First-principles data

ZrFeRhGa [F-43m, cubic], -0.75% biaxial strain in the (001) plane by MACE-MPA-0 (machine-learned potential) -> cell volume per atom 15.0 Å³ per atom
niobium(II) sulfide [P-6m2, hexagonal] by DFT-LDA (remark: without LO-TO splitting) -> highest-frequency Γ mode without LO–TO splitting 382 cm^-1
GaInS2 [R3m, rhombohedral] by r2SCAN meta-GGA -> formation energy per atom -0.55 eV atom⁻¹
B2NP [P3m1] by GFN1-xTB (tight binding) -> direction-averaged hole mass m_h (harmonic mean) 0.366 m₀, polycrystalline shear modulus in the Voigt-Reuss-Hill approximation 174.3 GPa, isotropic Young's modulus in the Voigt–Reuss–Hill (VRH) scheme 412.7 GPa, C11 435.2 GPa, C12 85.18 GPa
MgZnSe2 [Pmc2_1, orthorhombic] by r2SCAN+D3(BJ)-ATM -> direction-averaged hole mass m_h (harmonic mean) 0.458 m₀
AgAlGeSeS3 [P1] by DFT (PBEsol) -> polycrystalline shear modulus in the Voigt-Reuss-Hill approximation 21.12 GPa, isotropic Young's modulus in the Voigt–Reuss–Hill (VRH) scheme 53.75 GPa, maximum phonon frequency at Γ (simulation cell) 432.0 cm^-1, energy of mixing ΔE_mix (reference states: AgAlGeSe4 and AgAlGeS4, both in space group I-4) 2.363 meV per atom, Hill-averaged Poisson ratio 0.272, longitudinal wave speed c_L in a polycrystal 4.053 km s⁻¹
BaAuSn3 [I4mm] by r2SCAN+SOC -> average DOS within approximately ±0.4 eV of the Fermi level 0.269 states/eV per atom
Zn2Sc2Zr [I4/mmm, tetragonal], on the lattice of Mg2Sc2Zr by r2SCAN meta-GGA -> computed band gap 0.00 eV
Na5LiO6 [Cm, monoclinic] by DFT (PBEsol) (remark: doubtful: the cell and its end members may not have kept one structure) -> energy of mixing ΔE_mix (reference states: LiO and NaO, both in space group C2/m) 14.68 meV per atom
NiAg5 [Cmmm], +0.75% biaxial strain in the (001) plane by MACE-MPA-0 (machine-learned potential) -> energy relative to the unstrained structure 0.424 meV per atom, average in-plane stress (σ_xx + σ_yy)/2 (tensile > 0) 0.520 GPa
LiSc2TaO6 [R3, rhombohedral] by DFT (PBEsol) -> computed band gap 4.21 eV
In3GaTe2SeS [Cm, monoclinic] by HSE06+D3(BJ) -> formation energy per atom -0.48 eV atom⁻¹
In3Al2N2P3 [R3m], -1.2% uniaxial strain along [1-100] by r2SCAN+D4 -> energy relative to the unstrained structure 0.893 meV per atom, uniaxial stress (tension positive) -1.371 GPa
ScAgS2 [C2, monoclinic] by vdW-DF3-opt1 -> cell volume per atom 19.1 Å³ per atom
PtGaSi [F-43m, cubic] by SG4 -> cell volume per atom 16.5 Å³ per atom
AgHg2InSe4 [Cm] by PET-OMat-S (machine-learned potential) -> cell volume per atom 29.9 Å³ per atom
RhCuAl2 [Pmmm, orthorhombic], on the lattice of AgCuAl2 by DFT (PBEsol) -> mean distance to the closest neighbouring atom 2.660 Å, mean bond length between the Rh site and its 12 nearest neighbours 2.690 Å
LiCuSc2Se4 [I-42m, tetragonal] by PET-OMat-S (machine-learned potential) -> formation energy per atom -1.20 eV atom⁻¹
CdIn2SnAs4 [I-42m, tetragonal] by HSE06 hybrid DFT -> formation energy per atom -0.28 eV atom⁻¹
Ni3CuAl4 [P4/mmm, tetragonal] by optPBE-vdW -> formation energy per atom -0.55 eV atom⁻¹
InGa4Sb5 [R3m, rhombohedral], +2.4% biaxial strain in the (0001) plane by r2SCAN meta-GGA -> energy relative to the unstrained structure 11.48 meV per atom, average in-plane stress (σ_xx + σ_yy)/2 (tensile > 0) 2.445 GPa
MgCuZn2 [Cmmm, orthorhombic] by DFT (PBEsol) (remark: doubtful: it relaxed to a cell whose proportions differ from the given one's by over 8%) -> formation energy per atom -0.04 eV atom⁻¹
FeNi2Te4 [C2/m, monoclinic] by HSE06 hybrid DFT -> average DOS within approximately ±0.2 eV of the Fermi level 0.346 states/eV per atom
Rb2TeO3 [P321] by DFT (PBEsol) -> cell volume per atom 22.6 Å³ per atom [observed: Rb2TeO3 (C2/m): volume = 22.73 Å³/atom (diffraction)]
CrIr5 [Cmmm, orthorhombic] by WC -> net spin moment 0.14 Bohr magnetons per atom
PdPt2Te3Se3 [R3, rhombohedral] by r2SCAN meta-GGA -> average DOS within approximately ±0.4 eV of the Fermi level 0.361 states/eV per atom
CaEuPdPtGe6 [Amm2, orthorhombic] by HSE06 hybrid DFT -> cell volume per atom 20.1 Å³ per atom
TiMo5Si4 [P4/mmm] by MACE-MPA-0 (machine-learned potential) -> cell volume per atom 14.5 Å³ per atom
ZrGe2C3 [Imm2] by DFT (PBEsol) -> electron effective mass m* 0.35 m₀
Ag2Al2SeS3 [C2, monoclinic] by optB88-vdW+U -> computed lowest direct bandgap 1.739 eV
NaCd2InSe4 [I-42m] by DFT (PBEsol) -> bulk elastic modulus 41 GPa
LuLiSSe [R-3m, rhombohedral] by PET-OMAD-S (machine-learned potential) -> C11 68.25 GPa, C12 60.26 GPa, C13 32.87 GPa, C33 63.07 GPa, C44 26.75 GPa